Simulation summary

Crystal  Space group  System  Functional  Remark  Result  measured
tetragonal Ti$_{3}$Co$_{2}$Cu$_{2}$  I4/mmm, No. 139  at 9 GPa  AM05  -  magnetic moment 0.00 μ_B/atom  -
Au3Cu  Imm2  -  GGA-PBEsol  -  density of states within about 0.2 eV of the Fermi energy 0.244 states/eV per atom; mean magnitude of the group velocity on the Fermi surface 10.77 10⁵ m/s; energy relative to the Pmmn phase 13.46 meV per atom  -
alpha-perfluoromethane  C2/c, No. 15  -  DFT-LDA  -  mean atomic volume 10.9 A^3/atom  volume = 13.32 Å³/atom (diffraction)
S  P3221  +1.5% biaxial strain in the (11-20) plane  evGW@r²SCAN  -  calculated E$_{g}$ 4.50 eV  unstrained S (native sulfur, Fddd): band gap = 2.6 eV (approximate)
monoclinic Ru$_{3}$Cu$_{7}$  Cm, No. 8  -  HSE  doubtful: it includes the strain energy of another functional's geometry  enthalpy of formation 0.23 eV atom⁻¹  -
Al3B3N4As2  P3m1  -1% biaxial strain in the (0001) plane  r²SCAN+rVV10  -  calculated E$_{g}$ 0.00 eV  -
Mg6Ni2Ag  P-3m1  -  MACE-MPA-0 (machine-learned potential)  -  compression modulus 59 GPa  -
orthorhombic Cu$_{2}$TiSe$_{2}$Te  Imm2, No. 44  -  r²SCAN  doubtful  reciprocal of the direction-averaged inverse hole effective mass 0.660 mₑ  -
tetragonal Co$_{3}$NiCu$_{2}$  P4mm, No. 99  +1% biaxial strain in the (001) plane  r²SCAN  -  mean atomic volume 11.1 A^3/atom  -
palmierite-type Ba$_{3}$Nb$_{2}$O$_{8}$  -  -  GGA-PBEsol  -  reciprocal of the direction-averaged inverse hole effective mass 1.515 mₑ  -
orthorhombic RuNiCu$_{5}$Al  Pmm2, No. 25  -  SevenNet-l3i5 (machine-learned potential)  -  compression modulus 168 GPa  -
trigonal RuNi$_{2}$Al$_{3}$  P$\bar{3}$m1, No. 164  +1.5% biaxial strain in the (11-20) plane, other dimensions held  MS-PBEl  -  density of states within about 0.2 eV of the Fermi energy 0.524 states/eV per atom  -
rhombohedral Pb$_{2}$SnCdTe$_{4}$  R3m, No. 160  R3m order with 30% unlike pairs  r²SCAN  -  enthalpy of formation -0.42 eV atom⁻¹  -
Ag2PbSiO4  I-4  -  MACE-MPA-0 (machine-learned potential)  -  enthalpy of formation -1.39 eV atom⁻¹  -
rhombohedral Sc$_{3}$Ga$_{2}$Al$_{2}$N$_{7}$  R3m, No. 160  -1.2% uniaxial strain along [11-20]  r²SCAN+D3(BJ)-ATM  -  reciprocal of the direction-averaged inverse hole effective mass 0.627 mₑ; E$_{strain}$ 1.827 meV per atom; longitudinal stress in uniaxial tension (+) or compression (−) -5.011 GPa  -
MnFe  P-6m2  P-6m2 order with 64% unlike pairs  r²SCAN  -  density 6.818 g/cm3; mean nearest-neighbor separation 2.493 Å; lattice parameter along the a axis 4.281 Å; unit cell dimension c 5.099 Å  -
orthorhombic Ag$_{2}$Al  Pnma, No. 62  -  GGA-PBEsol  -  mean atomic volume 16.1 A^3/atom  -
tetragonal VPd$_{6}$In  P4/mmm, No. 123  at 5 GPa  r²SCAN+D3(BJ)  -  magnetic moment 0.14 μ_B/atom  -
tetragonal dicobalt nitride  P4$_{2}$/mnm, No. 136  -  GGA-PBEsol  -  mean atomic volume 8.9 A^3/atom  Co2N (Pnnm): volume = 9.52 Å³/atom (diffraction)
cubic Ca$_{2}$WInO$_{6}$  Fm$\bar{3}$m, No. 225  at 2 GPa  r²SCAN  doubtful: the average over energy may be far from the value at the Fermi level itself, and can even change the other way  density of states within about 0.2 eV of the Fermi energy 0.723 states/eV per atom  -
monoclinic BaMgAu$_{2}$Zn  C2, No. 5  -  r²SCAN  -  density 8.617 g/cm3; mean nearest-neighbor separation 2.832 Å; lattice parameter along the a axis 6.286 Å; cell length b 18.64 Å; unit cell dimension c 6.882 Å; conventional unit-cell parameter β 117.1 deg  -
tetragonal Ti$_{4}$CuAl  P4/mmm, No. 123  -1.5% biaxial strain in the (110) plane  LDA (VWN)  -  density of states within about 0.2 eV of the Fermi energy 0.903 states/eV per atom  -
Ba2BiCl  R-3m  -  r²SCAN+rVV10  -  reciprocal of the direction-averaged inverse hole effective mass 0.545 mₑ  -
monoclinic C$_{4}$HN$_{5}$  P2$_{1}$/c, No. 14  +1.5% uniaxial strain along [100]  evGW0@r²SCAN  -  calculated lowest direct bandgap 7.253 eV  -